Computed values

DFT-PBEsol run on Si2CGe (Cm), -1% biaxial strain in the (001) plane finished: atomic volume = 14.9 Å³ per atom
PBE+D3 run on rock-salt calcium sulphide, P = 3 GPa finished: atomic volume = 21.8 Å³ per atom [experiment: CaS (Fm-3m) at ambient pressure: volume 23.03 Å³/atom (diffraction)]
GFN1-xTB (tight binding) run on ordered Ga0.5Al0.5P (P-4m2) finished: atomic volume = 21.9 Å³ per atom
DFT (LDA) run on Hf4SO7 (P1) finished: atomic volume = 11.5 Å³ per atom
DFT-PBE run on Cd5Se2Te3 (I-4m2) finished: atomic volume = 33.6 Å³ per atom
DFT-PBE run on Si4C3Ge (Cm) finished: atomic volume = 12.8 Å³ per atom
SevenNet-0 (machine-learned potential) run on SrZrGaSb (Amm2) (remark: doubtful: it relaxed to a cell whose proportions differ from the given one's by over 8%) finished: atomic volume = 28.0 Å³ per atom
DFT (LDA) run on Ni5Al3 (Cmmm), biaxially strained by -3% in the (001) plane finished: atomic volume = 10.5 Å³ per atom
MACE-MPA-0 (machine-learned potential) run on CuPt-ordered In0.5Ga0.5Sb (R3m), P = 4 GPa finished: atomic volume = 30.5 Å³ per atom
DFT-PBE run on GeSiO4 (P-3m1), at 2 GPa finished: atomic volume = 18.9 Å³ per atom
DFT-PBEsol run on Al5B2P7 (Imm2) finished: atomic volume = 17.6 Å³ per atom
SevenNet-0 (machine-learned potential) run on MgCd4Zn3O8 (Pm), +1.2% uniaxial strain parallel to [001] finished: atomic volume = 14.6 Å³ per atom
DFT-PBEsol run on Hf2TiN2O (I4/mmm), at 4 GPa finished: atomic volume = 10.6 Å³ per atom
PET-MAD-S 1.6 (machine-learned potential) run on HgZnSSe (R3m) finished: atomic volume = 24.4 Å³ per atom
MEAM (force field) run on Co3Pd (C2/m), biaxially strained by +0.75% in the (001) plane finished: atomic volume = 12.3 Å³ per atom
DFT-PBE run on ScAl7N8 (Pm) finished: atomic volume = 11.1 Å³ per atom
DFT-PBEsol run on SrCaCd2O4 (P4/mmm) finished: atomic volume = 14.9 Å³ per atom
DFT-PBEsol run on Al2SbCl (R-3m) finished: atomic volume = 23.2 Å³ per atom
PET-MAD-S 1.6 (machine-learned potential) run on ordered Zr0.4Ti0.6N (R-3m) finished: atomic volume = 10.6 Å³ per atom
DFT-PBE run on Na3CuI4 (R-3m), P = 2 GPa finished: atomic volume = 29.0 Å³ per atom
DFT-PBEsol run on Cu2In2S3Se (C2) finished: atomic volume = 21.6 Å³ per atom
SevenNet-l3i5 (machine-learned potential) run on Ga2AlN3 (R3) finished: atomic volume = 11.4 Å³ per atom
DFT-PBE run on C15 CaPt2, P = 1.5 GPa finished: atomic volume = 18.9 Å³ per atom
DFT-r2SCAN run on O3-type sodium chromium oxide (remark: not the ground state) finished: atomic volume = 10.2 Å³ per atom